{"compound": "WMoP2As2", "space_group": "Cm", "method": "PBEsol", "volume [Å³/atom]": 16}
{"compound": "Ni", "space_group": "Fm-3m", "experiment": "volume = 10.94 Å³/atom (293 K, diffraction)", "method": "SCAN", "volume [Å³/atom]": 10}
{"compound": "WCrB8", "space_group": "C2/m", "system": "-1.5% biaxial strain in the (100) plane", "method": "PET-OMat-S (machine-learned potential)", "volume [Å³/atom]": 8}
{"compound": "ordered Ta0.5Nb0.5RuCo", "space_group": "Imm2, No. 44", "system": "uniaxial [010] strain of -0.5%", "method": "PBEsol", "volume [Å³/atom]": 14}